PBEsol, with HSE06's band energies gives tetragonal AgI in P4/nmm (carriers: both) an electron mobility along the highest-mobility axis (full matrix elements) of 150 cm²/Vs, an electron mobility perpendicular to the c axis in a tetragonal, trigonal or hexagonal crystal of 120 cm²/Vs, a c-axis electron mobility (tetragonal, trigonal or hexagonal) of 150 cm²/Vs, an electron weighted mobility μw (mobility × DOS mass^(3/2)) of 15 cm²/Vs, an electron transport relaxation time τe of 18 fs and an n-type Seebeck coefficient magnitude predicted by that model for 10¹⁸ carriers/cm³ of 320 μV K⁻¹. DFT-r2SCAN gives Al3AgAs2Se2 in P-4m2, no. 115 a magnetic moment of 0.00 μB/atom. DFT-r2SCAN gives Zr2BeBN in R-3m a shear modulus G of 176 GPa and an E-modulus of 414 GPa. DFT-r2SCAN predicts that In2UN4 in Fd-3m has a mass density of 8.61 g/cm^3, an energy relative to competing phases of 466 meV atom⁻¹ and an E_coh of 4.46 eV/atom. DFT-r2SCAN predicts that the ordered PbSe0.2S0.8 (112) surface in I4/m, no. 87 has a specific surface energy of 0.28 J m-2. r²SCAN+U predicts that Al3FeMg2O8 in Imm2, no. 44 (temperature: 300) has a r2SCAN+U BTE 4ph share of heat-carrying phonon scattering at room temperature of 2.4 % and a thermal-conductivity-weighted median phonon mean free path Λ50 at room temperature (Boltzmann transport, r2SCAN with Hubbard U) of 115.8 nm. DFT-HSE06 gives barium stannate in P6_3/mmc, no. 194 a theoretical bandgap energy of 3.66 eV. In experiments on BaSnO3 (cubic perovskite, Pm-3m), the band gap is 2.99 eV (single crystal, 300 K, optical absorption). r²SCAN+U gives Cr2Ni2Ge2O9 in P-3c1, no. 165 a shear modulus G of 119 GPa and an E-modulus of 304 GPa.